crystal & space group & case & method & remark & highest phonon wavenumber at q = 0 (without LO–TO splitting) [cm-1] & experiment \\
\hline
ThSi2-type YSi2 & - & -1.5% uniaxial strain along [100] & DFT (PBEsol) & without LO-TO splitting & 446 & - \\
magnesium mercury zinc selenide (MgHg2Zn5Se8) & P3m1, no. 156 & - & DFT (PBEsol) & without LO-TO splitting & 319 & - \\
bismuth gallium aluminum antimonide (Bi2Ga2AlSb5) & R3m, no. 160 & - & PET-OMAD-S (machine-learned potential) & without LO-TO splitting & 307 & - \\
sodium strontium silver chloride (NaSr2AgCl6) & R3, no. 146 & - & DFT (PBEsol) & without LO-TO splitting & 216 & - \\
LaRu2GeAs & I4mm, no. 107 & - & HSE06 hybrid DFT & without LO-TO splitting & 287 & - \\
gallium sulfide (GaS) & R-3m, no. 166 & - & HSE06+D3 & without LO-TO splitting & 371 & GaS (3R rhombohedral R-3m): highest zone-centre phonon 362 cm⁻¹ (film, Raman) \\
InAl3P3Sb & P3m1, no. 156 & on the lattice of GaAl3P3Sb & MACE-MPA-0 (machine-learned potential) & without LO-TO splitting & 469 & - \\
intermetallic VIr & P4/mmm, no. 123 & on the lattice of VNi & DFT-LDA & without LO-TO splitting & 368 & - \\
molybdenum aluminum boride (MoAlB4) & P6/mmm, no. 191 & -1.6% uniaxial strain along [1-100] & r2SCAN meta-GGA & without LO-TO splitting & 944 & - \\
Ti2SnN & R-3m & on the lattice of Ti2GeN & DFT (PBEsol) & without LO-TO splitting & 677 & - \\
LaBiGa2O6 & R3 & - & SG4 & without LO-TO splitting & 684 & - \\
Mg2Hg2Se3Te & P3m1, no. 156 & -1% biaxial strain in the (0001) plane & DFT (PBEsol) & without LO-TO splitting & 306 & - \\